First-principles data

Within GGA-PBEsol, the cadmium mercury tin sulfide CdHgSn$_2$S$_4$ in P3m1 is found to have a formation enthalpy of -0.3 eV atom⁻¹.
Within rev-vdW-DF2, SiC (carborundum) in P$\bar{6}$m2 is found to have a formation enthalpy of 1.1 eV atom⁻¹. As measured, SiC (β, cubic, F-43m) has a formation enthalpy of -65.3 kJ/mol (298 K).
Hf$_2$TiGeO$_8$ in P2/m was studied in SevenNet-0 (machine-learned potential), where its formation enthalpy equals -2.9 eV atom⁻¹.
AgHgFeF6 in P-31c was studied in PBE+U, where its formation enthalpy equals -2.0 eV atom⁻¹.
the strontium scandium carbide SrScC$_4$ in C2/m was studied in r²SCAN (remark: doubtful: it includes the strain energy of another functional's geometry), where its formation enthalpy equals -0.2 eV atom⁻¹.
Within GGA-PBE, the Hf-Mn-Bi compound Hf$_5$Mn$_2$Bi in I4/mcm is found to have a formation enthalpy of -0.1 eV atom⁻¹.
VMn2 in P-3m1 was studied in RPBE (remark: doubtful: it includes the strain energy of another functional's geometry), where its formation enthalpy equals 0.2 eV atom⁻¹.
Rb$_2$La$_2$Sb$_2$O in Imm2 was studied in GGA-PBE, where its formation enthalpy equals -1.2 eV atom⁻¹.
the strontium hafnium zirconium oxide Sr$_2$HfZrO$_6$ in Pmna was studied in GGA-PBEsol, where its formation enthalpy equals -3.4 eV atom⁻¹.
Within SevenNet-0 (machine-learned potential), CuGe$_2$SnO$_5$ in P3m1 (remark: doubtful: it includes the strain energy of another functional's geometry) is found to have a formation enthalpy of -1.0 eV atom⁻¹.
the magnesium boride MgB in P6$_3$/mmc was studied in PET-OMAD-S (machine-learned potential), where its formation enthalpy equals 0.2 eV atom⁻¹.
the ruthenium iridium silicide RuIr$_3$Si$_8$ in Cmmm was studied in GGA-PBEsol, where its formation enthalpy equals -0.5 eV atom⁻¹.
Hg$_2$SSe in P4/mmm was studied in SevenNet-0 (machine-learned potential), where its formation enthalpy equals 0.0 eV atom⁻¹.
the Ti-Co-Al compound TiCo$_2$Al in P4/mmm was studied in GGA-PBE, where its formation enthalpy equals -0.5 eV atom⁻¹. Measurements on TiCo2Al (Fm-3m) find a formation enthalpy of -220 kJ/mol, or -0.57 eV/atom (powder, 298 K, high-temperature direct synthesis calorimetry).
Within rev-vdW-DF2, the silver tin antimonide Ag$_6$SnSb in Pmm2 is found to have a formation enthalpy of 0.0 eV atom⁻¹.
Within r²SCAN, the indium gallium antimonide InGaSb$_2$ in Cm (Cm-type ordering) is found to have a formation enthalpy of -0.2 eV atom⁻¹.
Cs4BiSbCl12 in P-3m1 was studied in GGA-PBE, where its formation enthalpy equals -1.4 eV atom⁻¹.
NbMoSe2Te2 in P3m1 was studied in rev-vdW-DF2, where its formation enthalpy equals -0.5 eV atom⁻¹.
Within GGA-PBEsol, an isolated sheet of MoSeTe is found to have a formation enthalpy of -0.4 eV atom⁻¹.
Within PET-OMat-S (machine-learned potential), the Cu-Pd-Ni-Ga compound CuPdNiGa in F$\bar{4}$3m is found to have a formation enthalpy of -0.3 eV atom⁻¹.
the lead titanium hafnium sulfide PbTi$_2$HfS$_6$ in P4/mmm was studied in GGA-PBEsol, where its formation enthalpy equals -0.8 eV atom⁻¹.
Sn$_3$GeO$_8$ in Cmmm was studied in SevenNet-0 (machine-learned potential), where its formation enthalpy equals -1.7 eV atom⁻¹.
HfTaW in Imma was studied in revPBE (remark: doubtful: it includes the strain energy of another functional's geometry), where its formation enthalpy equals -0.1 eV atom⁻¹.
Within GGA-PBEsol, Pt$_2$GeSi in Pmc2$_1$ is found to have a formation enthalpy of -0.6 eV atom⁻¹.
the manganese nickel oxide Mn$_3$Ni$_3$O$_8$ in R$\bar{3}$m was studied in PBE+U, where its formation enthalpy equals -1.6 eV atom⁻¹.
CdBe$_4$S$_3$Se$_2$ in R3m was studied in PET-MAD-S 1.6 (machine-learned potential), where its formation enthalpy equals -1.0 eV atom⁻¹.
Within PET-MAD-S 1.6+D3(BJ) (machine-learned potential), CaZnAsI in P3m1 is found to have a formation enthalpy of -0.9 eV atom⁻¹.
Within PET-OMat-S (machine-learned potential), the Fe-Co-Pt compound Fe$_3$Co$_2$Pt in P4/mmm is found to have a formation enthalpy of -0.1 eV atom⁻¹.
Within PBE+D3, CdZn4S4Te in R3m is found to have a formation enthalpy of -0.7 eV atom⁻¹.
InGaScAlSe6 in R3 was studied in WC, where its formation enthalpy equals -0.9 eV atom⁻¹.
Within r²SCAN, the tantalum tungsten molybdenum selenide Ta$_2$WMoSe$_8$ in P3m1 (remark: doubtful: it includes the strain energy of another functional's geometry) is found to have a formation enthalpy of -0.8 eV atom⁻¹.
Within PET-OMat-S (machine-learned potential), TiHfCo2Si2 in P21/m is found to have a formation enthalpy of -0.8 eV atom⁻¹.